Simulation summary

Q: What does r²SCAN give for hexagonal InAu2 in No. 194?
A: The volume is 19.1 Å³ per atom.

Task: estimate the HSE result for orthorhombic CdCa2O3 in No. 71.
Answer: volume 13.5 Å³ per atom

Task: estimate the PBEsol+D3 result for MgHgSn2P4 in I-4.
Answer: volume 24.5 Å³ per atom

Task: estimate the r²SCAN result for orthorhombic NiNbSi3 in No. 65 (-0.8% uniaxial strain along [001]).
Answer: volume 14.2 Å³ per atom

Task: estimate the GGA-PBEsol result for cubic W5Nb3 in No. 229 (-3.6% biaxial strain in the (001) plane).
Answer: volume 15.6 Å³ per atom

Q: What does EAM (force field) give for Fe2Co3PdNi2 in Cmmm?
A: The volume is 11.8 Å³ per atom.

Task: estimate the rVV10 result for monoclinic C4H3N3 in No. 7 (+1.5% uniaxial strain along [001]).
Answer: volume 10.4 Å³ per atom
Measurements on unstrained C4H3N3 (Pc) find a volume of 10.74 Å³/atom (158 K, diffraction).

Task: estimate the GGA-PBEsol result for trigonal BiInCu3Ni in No. 156.
Answer: volume 16.1 Å³ per atom

Q: What does EAM (force field) give for orthorhombic Ni6PdCo2Fe3 in No. 25?
A: The volume is 11.5 Å³ per atom.

Task: estimate the SevenNet-l3i5 (machine-learned potential) result for Mg2ZrTiPd4Bi4 in I-4.
Answer: volume 22.9 Å³ per atom

Task: estimate the r²SCAN result for triclinic Ni5PtPdCo2 in No. 2 (P-1 order with 100% unlike pairs).
Answer: volume 11.7 Å³ per atom

Task: estimate the HSE12s result for monoclinic Bi4Ag2Au in No. 12.
Answer: volume 26.4 Å³ per atom

Q: What does PET-OMat-S (machine-learned potential) give for monoclinic Ni2CoMnB4 in No. 6?
A: The volume is 8.0 Å³ per atom.

Task: estimate the MACE-MPA-0 (machine-learned potential) result for tetragonal PdNiHf8 in No. 123 (+2% uniaxial strain along [110]).
Answer: volume 20.2 Å³ per atom

Q: What does PET-OMat-S (machine-learned potential) give for triclinic In2AsP in No. 1?
A: The volume is 28.0 Å³ per atom.

Q: What does DFT-LDA give for Ti3ZrO in Pm-3m?
A: The volume is 14.3 Å³ per atom.